CaIn2Cl4 (Pbam) by DFT-r2SCAN → net magnetic moment 0.00 μB per atom
Ba3In4Bi4 (Immm) by r²SCAN+rVV10 → net magnetic moment 0.00 μB per atom
MnGe2 (I4/mcm) by DFT-r2SCAN → net magnetic moment 0.00 μB per atom
AgMgGaSe3 (Cm) by r²SCAN+rVV10 → net magnetic moment 0.00 μB per atom
MgCoGe (P4/nmm) by DFT-r2SCAN (remark: the magnetic order is undecided) → net magnetic moment 0.00 μB per atom
Sr2NiRh2 (Cmce) by DFT-r2SCAN (remark: the magnetic order is undecided) → net magnetic moment 0.00 μB per atom
MgCo4(TeO3)4Br2 (C2/c) by r²SCAN+U+rVV10 → net magnetic moment 0.00 μB per atom
MgRh2Sb (Fm-3m) by DFT-r2SCAN → net magnetic moment 0.21 μB per atom
K2SiAs2 (Ibam) by r²SCAN+rVV10 → net magnetic moment 0.00 μB per atom
Gd2Mo2O7 (Fd-3m) by DFT-r2SCAN (remark: the magnetic order is undecided) → net magnetic moment 1.64 μB per atom [experiment: saturation moment per atom 1.436 μB (cubic pyrochlore, powder, 2.5 K, magnetisation)]
monoclinic Ba2BiTaO6 by DFT-r2SCAN → net magnetic moment 0.00 μB per atom
TaNi2Te2 (Pnma) by r²SCAN+rVV10 → net magnetic moment 0.00 μB per atom